Calculated properties

Formula	Space group	Case	experimental value	Method	Remark	Result
HfV₃O₈	No. 10	-	-	PET-OMat-S (machine-learned potential)	-	compression modulus 217 GPa
LaH2F	P6/mmm	-	-	PBEsol	without LO-TO splitting	top zone-centre optical mode 1117 cm^-1
Cu5Ta3	P-6m2	-	-	PBE	-	average volume per atom 15 Å^3/atom
HfTiS₄	No. 115	under 8 GPa	-	PBE	-	average volume per atom 18 Å^3/atom
Al₅P₂As₃	No. 160	-	-	rev-vdW-DF2	-	elastic stiffness coefficient c13 35.85 GPa; elastic stiffness coefficient c33 148.5 GPa; elastic stiffness coefficient c44 38.16 GPa
PbSiCSn	No. 160	-	-	rev-vdW-DF2	-	DOS near EF (about ±0.2 eV) 0.377 states/eV per atom; ⟨vF⟩ 8.037 10⁵ m/s
Ba3Mg2Bi3	P-4m2	at 1.5 GPa	-	PBE	-	relative volume change -6.477 %
Co₂HfSi₂	No. 139	-	-	PBEsol	-	average volume per atom 13 Å^3/atom
Co₃Ni₃Sb₂	No. 99	-	-	LDA	-	ΔHf -0.1 eV atom⁻¹
Sb₂OSe₂	No. 129	-3% uniaxial deformation along [100]	-	PBE+D4	-	E(ε) − E(0) 5.221 meV per atom; σ (uniaxial, tension positive) -1.651 GPa
Ta3NbC2N2	P3m1	-1% uniaxial strain along [0001]	-	PET-OMat-S (machine-learned potential)	-	average volume per atom 14 Å^3/atom
Li₂Ga₂Se₃Te	No. 156	-	-	PBE+D3(BJ)	-	ΔHf -0.6 eV atom⁻¹
Li₂Fe₃TeO₈	No. 186	(0001) biaxial strain, ε∥ = +2.25%, ε⊥ = 0	-	PBE	-	net spin moment 1.0 μB/atom
HfNBr	No. 59	under 2 GPa	HfNBr (Pmmn) at ambient pressure: volume = 21.12 Å³/atom (diffraction)	PET-OMat-S+D3(BJ) (machine-learned potential)	-	average volume per atom 20 Å^3/atom
L12 FeNi₃	No. 221	+0.5% uniaxial deformation along [001]	-	optB88-vdW	doubtful	⟨vF⟩ 2.950 10⁵ m/s
Sc₂FeAlO₆	No. 146	-	-	PBEsol	-	calculated band gap Eg 0.7 eV
LaNi₂Si	No. 166	+1.12% shear deformation between [0001] and [112̄0]	-	PBEsol	-	DOS near EF (about ±0.2 eV) 0.713 states/eV per atom; ⟨vF⟩ 4.205 10⁵ m/s; E(ε) − E(0) 0.080 meV per atom; shearing stress (τ) 0.144 GPa
PtNi₃Si₄	No. 6	-1.5% biaxial strain parallel to (001)	-	r2SCAN	-	DOS near EF (about ±0.2 eV) 0.265 states/eV per atom
InGa₂YN₄	No. 156	-	-	PBEsol	-	compression modulus 142 GPa
Be₃ZnO₄	No. 38	-	-	PBE0@PBE	-	calculated smallest direct gap 6.257 eV
Ag8S	F-43m	-	-	LDA	-	average volume per atom 19 Å^3/atom
CuSe	No. 194	-	-	PBE+D3(BJ)	-	DOS near EF (about ±0.2 eV) 0.595 states/eV per atom; ⟨vF⟩ 5.688 10⁵ m/s; energy relative to the Cmcm phase 6.99 meV per atom
zinc blende InN	-	-	InN (P63mc): Debye temperature = 660 K (calorimetric, fit over narrow temperature range, heat capacity Debye fit)	PBE	-	aggregate shear-wave velocity VS 2.804 km/s; θD from elastic constants 369.7 K
B₈N₇Sb	No. 42	-	-	vdW-DF-cx	doubtful	reciprocal of the direction-averaged inverse hole effective mass 0.511 m0
MgSn₃	No. 65	-	-	PBEsol	-	crystal density 6.311 g cm⁻³; average distance from each atom to its closest neighbor 3.230 Å; lattice parameter a 6.620 Å; b lattice parameter 8.545 Å; length of lattice vector c 3.539 Å; mean distance between the tin site and the 12 closest atoms 3.295 Å
cubic PbTiO₃	-	-	-	PBEsol	doubtful	conduction-band effective mass 0.64 m0
Y2Mn2S7	Fd-3m	-	-	LDA	-	net spin moment 0.6 μB/atom
rock salt CsF	No. 225	-	-	PBEsol	-	reciprocal of the direction-averaged inverse hole effective mass 1.805 m0
Pd₂Co₃Si₁₀	No. 166	-	-	r2SCAN	-	average volume per atom 14 Å^3/atom
LiMgAs	No. 216	+1.5% uniaxial deformation along [001]	-	SevenNet-l3i5 (machine-learned potential)	-	E(ε) − E(0) 0.938 meV per atom; σ (uniaxial, tension positive) 1.009 GPa
HfWCo	No. 69	-	-	PBEsol	-	DOS near EF (about ±0.2 eV) 0.810 states/eV per atom
InAlTe₂	No. 166	+2.4% uniaxial deformation along [112̄0]	-	PBE	-	average volume per atom 29 Å^3/atom